Compound & Space group & System & experiment & Theory & Remark & Result \\
\hline
In$_{3}$Te & Imma & - & - & r2SCAN+rVV10 & - & formation energy -0.17 eV per atom \\
RbLiSnO$_{2}$ & C2/m & - & - & DFT-HSE06 & - & calculated least direct gap 2.41 eV; calculated band gap with spin-orbit coupling 2.39 eV \\
Ca$_{3}$Si$_{2}$O$_{6}$(OH)$_{2}$·2H$_{2}$O & Cc & - & volume 10.23 Å³/atom (diffraction) & r2SCAN+rVV10 & - & volume 10.0 Å³ per atom \\
BaSr3Ti4O12 & P4/mmm & (101) surface & - & DFT-r2SCAN & - & surface energy 1.26 J/m² \\
Dy$_{2}$Ir$_{2}$Sn(101) & C2/c & - & - & DFT-r2SCAN & - & surface energy 1.23 J/m² \\
Rh$_{2}$WO$_{6}$ & P4$_{2}$/mnm & H$_{i}$ defect & - & DFT-r2SCAN & - & binding energy of one added H atom 0.16 eV; volume that one added H atom takes up 3.5 Å³; change of the cell's net moment with one H atom added 0.00 μB \\
Bi$_{15}$GaO$_{24}$ & P1 & - & - & r2SCANh & - & magnetic moment 0.00 μB per atom \\
LiTaO2 & P63/mmc & interstitial He & - & DFT-r2SCAN & - & binding energy of one added He atom -2.27 eV; volume that one added He atom takes up 9.5 Å³; change of the cell's net moment with one He atom added 0.00 μB \\
Ti2NbSi2 & P4/mbm & - & - & DFT-PBEsol & - & magnetic moment 0.00 μB per atom \\
GdInBr$_{6}$ & C2 & - & - & r2SCAN+rVV10 & - & formation energy -1.53 eV per atom \\
half-Heusler TiRhSb & - & - & - & DFT-r2SCAN & - & shear modulus 62 GPa; Young's modulus 164 GPa \\
K2NaGaAs2 & Ibam & - & - & r2SCAN+rVV10 & - & formation energy -0.65 eV per atom \\
KMgSb & P4/nmm & - & - & DFT-HSE06 & - & calculated band gap 1.89 eV \\
CdGa$_{2}$Se$_{2}$S$_{2}$ & C2 & - & - & r2SCAN+rVV10 & - & density 4.70 g/cm³; energy above competing phases 3 meV/atom; cohesive energy 3.49 eV/atom \\
nickel orthosilicate (Ni$_{2}$SiO$_{4}$) & Fd$\bar{3}$m & (210) surface & - & r2SCAN+U+rVV10 & may be polar & surface energy 2.13 J/m² \\
Al3PSe2S & Cm & - & - & r2SCAN+rVV10 & - & formation energy -0.79 eV per atom \\